Simulation summary

Calculations on tetragonal Ba₂InO₄ (barium indium oxide) (I4/mmm, no. 139) with HSE06 yield a DOS within ~0.2 eV of EF of 0.419 states/eV per atom, a modulus of rigidity (Hill average) of 47.22 GPa, an E_Hill of 122.0 GPa, a stiffness matrix element C11 of 165.8 GPa, a stiffness matrix element C12 of 58.10 GPa and a stiffness matrix element C13 of 64.86 GPa.
Experimentally, unstrained InSb (F-43m) has a volume of 33.98 Å³/atom (diffraction). Calculations on InSb-I (ε_biax = -1.6% in the (110) plane) with PET-MAD-S 1.6 (machine-learned potential) yield a volume per atom of 34.2 Å^3/atom.
Calculations on tetragonal intermetallic Ba₂LiAg₃In₄ (P-4m2, no. 115) with r2SCAN yield a volume per atom of 27.1 Å^3/atom.
Calculations on monoclinic HfGeN₂O (Cc, no. 9) with HSE06 yield a conduction-band effective mass of 0.58 m_0.
Calculations on tetragonal TaP (tantalum phosphide) (I4₁md, no. 109) (+1.6% [110] uniaxial strain) with r2SCAN yield an energy relative to the unstrained structure of 4.839 meV/atom and a uniaxial stress (+ tensile, − compressive) of 6.199 GPa.
Calculations on orthorhombic intermetallic V₅Ir (Cmmm, no. 65) (ε_biax = +3% in the (100) plane) with PBEsol yield a computed band gap Eg of 0.00 eV.
Calculations on MnPd3Cu4 (Immm) with LDA (remark: doubtful: it includes the strain energy of another functional's geometry) yield a formation enthalpy of -0.04 eV per atom.
With HSE06, we obtain for hexagonal YAu₃B₂ (yttrium gold boride) (P6/mmm, no. 191) a volume per atom of 15.4 Å^3/atom.
Calculations on trigonal intermetallic TiNb₃Pd₁₂ (P-3m1, no. 164) (using the Zr₃TiPd₁₂ cell parameters) with HSE06 yield a DOS within ~0.4 eV of EF of 0.669 states/eV per atom.
Calculations on tetragonal intermetallic Ta₅W₄Co (P4/mmm, no. 123) with PET-OMat-S (machine-learned potential) yield a softest optical mode frequency at q = 0 (negative if unstable) of 37.30 cm⁻¹.
Calculations on monoclinic MgGeAl₂In₂O₈ (Cm, no. 8) with MACE-MPA-0 (machine-learned potential) yield a volume per atom of 11.8 Å^3/atom.
Calculations on rhombohedral intermetallic Mo₂Cr₃Fe (R-3m, no. 166) (using the Nb₂Cr₃Fe cell parameters) with PBEsol yield a DOS within ~0.2 eV of EF of 1.516 states/eV per atom, a spin polarization ratio near the Fermi energy of -6.66 % and a largest single-site spin moment (m_max) of 0.957 μB.